DFT results

## cubic gold (space group #225)
EAM (force field) results
average volume per atom: 17.9 Å³ per atom
experimental value: volume 16.96 Å³/atom (diffraction)

## tetragonal Sn2Pb2Se2TeS (space group #123), superlattice with a 2 + 2 repeat
PET-OMat-S (machine-learned potential) results
average volume per atom: 29.7 Å³ per atom

## trigonal Si3Sn (space group #156)
MACE-MPA-0 (machine-learned potential) results
average volume per atom: 24.0 Å³ per atom

## rhombohedral ScInGaAlO6 (space group #146), superlattice with a 2 + 2 repeat
PBE results
average volume per atom: 10.8 Å³ per atom

## hexagonal palladium monogermanide (space group #194)
PET-MAD-S 1.6 (machine-learned potential) results
average volume per atom: 17.0 Å³ per atom
experimental value: PdGe (Pnma): volume 15.75 Å³/atom (diffraction)

## stishovite (SiO2) (space group P42/mnm)
PBE results
average volume per atom: 8.1 Å³ per atom
experimental value: volume 7.76 Å³/atom (diffraction)

## tetragonal SnGeSe4 (space group #82)
PBE results
average volume per atom: 32.0 Å³ per atom

## NbWMo (space group Fmm2)
LDA results
average volume per atom: 15.8 Å³ per atom

## alpha-germanium
PET-OMat-S (machine-learned potential) results
average volume per atom: 24.0 Å³ per atom
experimental value: volume 22.64 Å³/atom (298 K, diffraction)

## tetragonal In2AlNSb2 (space group #119)
LDA results
average volume per atom: 25.0 Å³ per atom

## C15 SrPd2
PET-OMat-S (machine-learned potential) results
average volume per atom: 20.8 Å³ per atom
experimental value: volume 19.97 Å³/atom (diffraction)

## orthorhombic AgAuCuIn (space group #25), superlattice with a 2 + 2 repeat
MACE-MPA-0 (machine-learned potential) results
average volume per atom: 17.7 Å³ per atom

## trigonal Y2Au2SnGe (space group #156), superlattice with a 2 + 2 repeat
PBE results
average volume per atom: 22.6 Å³ per atom

## wurtzite mercuric telluride
Stillinger-Weber (force field) results
average volume per atom: 33.7 Å³ per atom
experimental value: HgTe (F-43m): volume 34.01 Å³/atom (diffraction)

## monoclinic PdPtNi2Ge4 (space group #6), superlattice with a 1 + 1 repeat
PBE results
average volume per atom: 15.2 Å³ per atom

## TiPt2NiSi4 (space group Pm)
PBE results
average volume per atom: 14.8 Å³ per atom